- chalcopyrite AgInS2 (I-42d): HSE06@PBE calculated bandgap 1.42 eV; vs experimental value: band gap 1.9 eV (chalcopyrite)
- cubic elpasolite cesium sodium yttrium fluoride: GW (G0W0@PBE) calculated bandgap 10.15 eV
- monoclinic PbS2O5 (P21/c, monoclinic): DFT (PBE) calculated bandgap 3.32 eV
- Sn3CdO4 (C2/m): rev-vdW-DF2 calculated bandgap 0.60 eV
- orthorhombic TaNbO5 (Pmn21, orthorhombic), ε_biax = +3% in the (001) plane: DFT (PBE) calculated bandgap 2.37 eV
- Hf2TiS3Se3 (P3m1), +2.4% biaxial strain in the (0001) plane: PBE+D3(BJ) calculated bandgap 0.17 eV
- trigonal WSSe (P-3m1, trigonal), uniaxially strained by +2% along [11-20], zero transverse strain: HSE06@PBE calculated bandgap 1.17 eV; vs experimental value: WSSe (P3m1): optical gap 1.84 eV (film, 1 layer, photoluminescence band centre)
- trigonal Zn4SSe2Te (P3m1, trigonal), ε_biax = +2.4% in the (0001) plane: PW91 calculated bandgap 0.42 eV
- monoclinic Ge2Sb2S5 (Cm, monoclinic): WC (remark: doubtful: the gap is so narrow that the bands may be crossed or inverted) calculated bandgap 0.07 eV
- monoclinic HfGeSiO6 (P2, monoclinic): HSE06@PBE calculated bandgap 6.26 eV
- trigonal VSiC2 (P3m1, trigonal), at the lattice parameters of NbSiC2: DFT (PBEsol) calculated bandgap 0.00 eV
- orthorhombic lead metastannate (PbSnO3) (Amm2, orthorhombic): GW (G0W0@PBE) calculated bandgap 2.54 eV; vs experimental value: PbSnO3 (Fd-3m): band gap 2.8 eV (powder, UV-vis diffuse reflectance)
- orthorhombic AlGaAsP (Pmm2, orthorhombic), ε_biax = +2.4% in the (010) plane: HSE06@PBE calculated bandgap 1.97 eV
- Sr3ZrSn2O9 (Cmmm), +2% biaxial strain in the (010) plane: SCAN calculated bandgap 3.01 eV
- B2 potassium bromide, under 4 GPa pressure: rSCAN calculated bandgap 5.32 eV; vs experimental value: KBr (phase not stated) at ambient pressure: band gap 7.4 eV (from Wannier series limit, n=1 and 2 lines, optical exciton series)
- trigonal In2Ga4As5Sb (P3m1, trigonal): DFT (PBEsol) calculated bandgap 0.00 eV